Simulation summary

We ran DFT (r2SCAN) on ZrSn2 (P6222) and found that its calculated band gap is 0.00 eV. We ran r2SCAN+rVV10 on Sc2CF2 (P-3m1) and found that its volume is 12.2 Å^3/atom. When Ag3SbO4 (P4122) is calculated with hybrid DFT (HSE06), the calculated Eg^dir is 1.45 eV, the calculated band gap in the presence of spin-orbit coupling is 1.15 eV, the density is 7.48 g/cc and the energy above the convex hull of competing phases is 20 meV per atom. When Pt6CuSn (Fm-3m) is calculated with MS2, the net magnetization is 0.00 μ_B/atom. We ran DFT (r2SCAN) on Ti2V2Ru (I4/mmm) and found that its elastic shear modulus is 81 GPa and its Young's modulus is 205 GPa. We ran DFT (r2SCAN) on hcp Mg (P63/mmc) and found that its calculated band gap is 0.00 eV. As measured, it has a band gap of 0 eV (a metal, no gap). When NaYSe2 (Pmmn) is calculated with DFT (r2SCAN), the calculated band gap is 2.29 eV. When the (11-1) surface of TiNb2C2 (C2/c) is calculated with DFT (r2SCAN), the workfunction is 3.42 eV. We ran DFT-PBEsol on Ba3Zn2Ga(130) (C2/c) and found that its γ_surf is 0.52 J/m2. We ran DFT (r2SCAN) on Hf3VMn8 (P3m1) and found that its net magnetization is 0.00 μ_B/atom. We ran r2SCAN+rVV10 on Cu2SnSeS2 (Cc) and found that its volume is 20.7 Å^3/atom. We ran DFT (r2SCAN) on Be2SnGeAs4 (I-4) and found that its volume is 21.0 Å^3/atom. When the (001) surface of MgNiIr (Imma) is calculated with DFT (r2SCAN), the workfunction is 4.14 eV. When Ca3Ti2O7 (I4/mmm) is calculated with hybrid DFT (HSE06), the volume is 11.9 Å^3/atom. When CsLu3Cu2Te6 (C2/m) is calculated with r2SCAN+rVV10, the calculated band gap is 0.59 eV. We ran DFT (r2SCAN) on Fe2CoAl8(11-2) (C2/m) and found that its γ_surf is 1.54 J/m2. When Cs15KTa8I48 (F-43m) is calculated with r2SCAN+rVV10, the calculated band gap is 0.27 eV. We ran DFT (r2SCAN) on InRuO4 (P21/c) and found that its calculated Eg^dir is 0.70 eV. We ran hybrid DFT (HSE06) on ScNbO4 (P21/c) and found that its net magnetization is 0.00 μ_B/atom. When InS (R-3m) is calculated with r2SCAN+rVV10, the calculated band gap is 1.15 eV. In experiments on InS (orthorhombic, Pnnm), the band gap is 1.9 eV. When a tin atom occupying a tellurium lattice site (Sn_Te) in BaTe2O6 (Cmcm) is calculated with r2SCAN, against HSE06's band edges, the ionisation energy of the defect's deepest level with respect to the closer band edge is 1.24 eV. When PrAuSb2 (P4/nmm) is calculated with r2SCAN+rVV10, the density is 9.47 g/cc, the energy above the convex hull of competing phases is 33 meV per atom and the N(EF) is 0.30 per eV per atom. When AgCd2InS4 (I-42m) is calculated with DFT (r2SCAN), the net magnetization is 0.00 μ_B/atom. When LaPd3Te4 (Pm-3n) is calculated with DFT (r2SCAN), the volume is 27.1 Å^3/atom.